Formula  Space group  Case  Functional  Remark  Result  experimental value
Cd2SeTe  P3m1  (11-20) surface, 6.7 Å film  SCAN  doubtful: it includes the strain energy of another functional's geometry  specific surface energy 0.28 J/m²  -
Ag-Pd-Au-Sn compound AgPd2AuSn2  P-3m1, #164  Hg_Au, 1 in every 6 substituted  PBEsol  -  lattice parameter a 4.659 Å; c-axis length 5.666 Å; mean distance between the dopant and its 14 nearest neighbours 3.015 Å; ΔV_atom/V_atom 0.780 %  -
tetragonal LaC2 (001)  I4/mmm, #139  13.1 Å thick film  PBE  -  mean nearest-neighbour (NN) spacing 1.719 Å; slab thickness between the outermost nuclei 11.10 Å; min. internuclear distance 1.290 Å  -
AlYGaScN4  Pm, #6  -  HSE03  -  theoretical largest energy gap near the Fermi level 2.757 eV; theoretical E_LUMO − E_HOMO 2.757 eV  -
titanium tantalum silicide Ti3Ta2Si3  Ama2, #40  -  r2SCAN  -  lattice parameter a 5.161 Å; b-axis length 7.482 Å; c-axis length 12.95 Å  -
HfTeS2  -  2D sheet  PBEsol  -  workfunction 4.56 eV  -
Pd2Ba2LiNaH6  P-3m1, #164  -  r2SCAN  -  hole effective mass mh* harmonically averaged over directions 0.633 mₑ  -
Cd6SeSTe4  Cm, #8  -  Stillinger-Weber (force field)  -  G_VRH 23.53 GPa; E_Hill 60.47 GPa; maximum zone-centre phonon frequency ω_max of the modelled cell 339.7 cm⁻¹; mixing enthalpy with respect to Cm Cd3STe2 and Cm Cd3SeTe2 0.326 meV/atom; νH 0.285; aggregate compressional wave velocity VP 3.691 km/s  -
Na3HF2 (001)  C2/m, #12  6.3 Å thick film  HSE06@PBE  -  ionization potential 5.64 eV  -
cadmium zinc telluride Cd2ZnTe3  Cm, #8  Sb_Zn, 1 in every 5 substituted  MACE-MPA-0 (machine-learned potential)  -  ΔE_sub 1.90 eV  -
scandium aluminum gallium nitride Sc4AlGaN6  Cm, #8  -  PET-OMAD-S (machine-learned potential)  -  volume 10.4 A^3/atom  -
titanium selenide Ti3Se4  P6_3/m, #176  V_Se[0] (6-fold site), 28-atom simulation cell  PBE  -  density of states within about 0.4 eV of the Fermi energy 0.748 states/eV per atom  -
tungsten molybdenum sulfide WMoS4  Pmmn, #59  2D sheet, 1-layer  HSE06@PBE  -  theoretical minimum vertical band gap 2.372 eV  bulk WMoS4 (alloy, P63/mmc): smallest direct gap = 1.85 eV (photoluminescence)
magnesium silver copper antimonide Mg2AgCuSb2  R3m, #160  Li_i[0], 24-atom simulation cell  PBE  -  max. displacement of host atoms 0.144 Å  -
tin lead sulfide Sn2PbS3  P-3m1, #164  (10-10) slab, 14.5 Å thick film  PBE  -  theoretical E_gap 0.74 eV  -
cobalt copper iron oxide CoCuFe4O8  F-43m, #216  -  PBE  -  magnetization M 0.57 μB per atom  Cu0.5Co0.5Fe2O4 (alloy, spinel, Fd-3m): saturation moment per atom = 0.34207 μB (powder, 298 K, room-temperature value, SQUID magnetometry)